Calculated properties

In the lab, Ba2SnS4 (Pna21) shows a volume of 29.54 Å³/atom (diffraction). When Ba2SnS4 [Ama2] is calculated with r²SCAN+SOC, the volume is 30.7 Å³ per atom.
When Cu3PSe4 [P-43m] is calculated with HSE03, the density of states within about 0.2 eV of the Fermi level is 0.157 states/eV per atom.